Computed values

α-lithium nitride
functional: PET-OMat (a learned potential that was trained on PBE), at its own relaxed structure and not DFT's
formation energy per atom: -0.4 eV/atom
lab value: formation enthalpy -164.8 kJ/mol, or -0.427 eV/atom (hexagonal, 298 K)

CsSnI₃ (cesium tin iodide) (Pnma)
functional: r2SCAN+rVV10
remark: it relaxed far from the starting structure
energy of cohesion: 2.78 eV/atom

SrIn₂As₂ (P6₃/mmc)
functional: r2SCAN+rVV10, Reuss's bound at 300 K
B0: 50 GPa

AsI₃ (arsenic triiodide) (R3̄)
functional: revPBE+D3
remark: it relaxed far from the starting structure
theoretical VBM–CBM gap: 1.9 eV
lab value: band gap 2.54 eV (single crystal, linear extrapolation to 0 K)

spinel ZnCr₂Se₄
functional: HSE06+D3
remark: D3 may have made this false
lattice parameter along the a axis: 10.379 Å
lab value: a = 10.443 Å (cubic)

Li₂B₄O₇ (LTB) (I4₁cd)
functional: AM05
theoretical VBM–CBM gap: 5.8 eV
lab value: optical gap 7.3 eV (absorption edge)

antifluorite Na2S (Fm-3m)
functional: PET-MAD (a learned potential that was trained on r2SCAN), at its own relaxed structure and not DFT's
cell volume per atom: 23 Å³/atom
lab value: volume 23.39 Å³/atom (diffraction)

Gd₂O₃ (gadolinia) (Ia3̄)
functional: vdW-DF3-opt2
cell volume per atom: 16 Å³/atom
lab value: volume 15.70 Å³/atom (diffraction)

Na₂Ga₂GeS₆ (Fdd2)
functional: revPBE
theoretical Eg^dir: 2.60 eV
lab value: band gap 3.1 eV (orthorhombic)

NaBrO₃ (sodium bromate) (P2₁3)
functional: r2SCAN+rVV10
lattice parameter along the a axis: 6.609 Å
lab value: a = 6.69 Å (NaClO3 type)

alpha-iron(III) oxide
functional: BLYP
B0: 158 GPa
lab value: bulk modulus 231 GPa (powder, X-ray diffraction under hydrostatic compression below 30 kbar)

rock-salt iron(II) oxide
functional: r2SCAN+U
cell volume per atom: 10 Å³/atom
lab value: volume 10.12 Å³/atom (298 K, diffraction)

half-Heusler lithium zinc phosphide
functional: BEEF-vdW
cell volume per atom: 16 Å³/atom
lab value: volume 16.08 Å³/atom (diffraction)

zinc-blende silicon carbide
functional: rVV10
cell volume per atom: 11 Å³/atom
lab value: volume 10.35 Å³/atom (diffraction)

β-NaFeO2-type lithium thioindate
functional: DFT-r2SCAN
theoretical VBM–CBM gap: 2.8 eV
lab value: band gap 3.57 eV (orthorhombic wurtzite-type (beta-NaFeO2 type), single crystal, 300 K, optical absorption edge)

half-Heusler LaPdBi
functional: optB86b-vdW
elastic stiffness constant C33: 133 GPa
elastic stiffness constant C44: 28.9 GPa
elastic stiffness constant C66: 28.9 GPa

antifluorite potassium selenide
functional: DFT (LDA)
lattice parameter along the a axis: 7.454 Å
lab value: a = 7.691 Å (fluorite or antifluorite)

Ba₂SmInSe₅ (Cmc2₁), geometry from r2SCAN plus rVV10 nonlocal correlation
functional: B3LYP
remark: 4f levels left out
theoretical VBM–CBM gap: 2.3 eV

CdMoTeO₆ (cadmium telluromolybdate) (P4̄2₁m)
functional: HSE06+D3
remark: D3 may have made this false
theoretical Eg^dir: 4.52 eV
lab value: band gap 3.59 eV (tetragonal)

Cs2CuCl4 (Pnma)
functional: r2SCAN+D4
cell volume per atom: 32 Å³/atom
lab value: volume 32.86 Å³/atom (diffraction)

bismoclite (bismuth chloride oxide)
functional: vdW-DF-cx
remark: without LO-TO splitting
highest phonon wavenumber at q = 0 (without LO–TO splitting): 469 1/cm

LaB₄ (lanthanum tetraboride) (P4/mbm)
functional: vdW-DF-cx
cell volume per atom: 11 Å³/atom
lab value: volume 11.21 Å³/atom (diffraction)

rock-salt VO (Fm-3m)
functional: DFT-PBEsol
spin moment per V atom: 1.52 μ_B

bixbyite scandia, structure from r2SCAN relaxation
functional: DFT-HSE06
theoretical VBM–CBM gap: 5.7 eV
lab value: band gap 6.0 eV (approximate)